Computed values

Crystal	Symmetry	Functional	Remark	Mean atomic volume [Å3/atom]	experimental value
CoNi3Al8	Pm-3m	r²SCAN	-	15	-
ordered Al₀.₅In₀.₅SiS₃	Cm	HSE06+D3(BJ)	-	20	-
SrPt₆B₂	P6/mmm	PBEsol	-	16	-
MgSeS	Cm	HSE06	-	23	-
CoCu₄Sn	F-43m	PBEsol	not the ground state	13	-
AgNbO3	P4mm	SevenNet-0 (machine-learned potential)	-	13	AgNbO3 (Pbcm): volume = 12.15 Å³/atom (292 K, diffraction)
PdZn₃N	Pm-3m	r²SCAN	-	13	-
TiAg₂	I4/mmm	r²SCAN	-	17	-